Computed values

Crystal & Space group & Case & Theory & Volume [Å³/atom] & observed \\
\hline
Pb$_{3}$C$_{2}$Ge & P6$_{3}$mc, no. 186 & - & DFT (PBEsol) & 22.4 & - \\
Ba$_{2}$PbTi$_{3}$O$_{9}$ & Cmm2, no. 35 & - & DFT (PBEsol) & 12.7 & - \\
S & P3121 & - & PBE+D4 & 23.6 & S (Fddd): volume = 25.32 Å³/atom (diffraction) \\
Hf$_{2}$ZrSnO$_{8}$ & R3m, no. 160 & - & r2SCAN meta-GGA & 10.9 & - \\
SnSiO$_{4}$ & F222, no. 22 & - & DFT (PBE) & 17.8 & - \\
WMo$_{3}$S$_{8}$ & P$\bar{6}$m2, no. 187 & uniaxially strained by -0.75% along [11$\bar{2}$0] & PET-OMAD-S+D3(BJ) (machine-learned potential) & 16.3 & - \\
CsRbSr2I6 & P4/mmm & at 2 GPa & DFT (PBEsol) & 45.7 & - \\
MoSeO4 & P2/m & at 2.5 GPa & PET-OMat-S (machine-learned potential) & 11.8 & - \\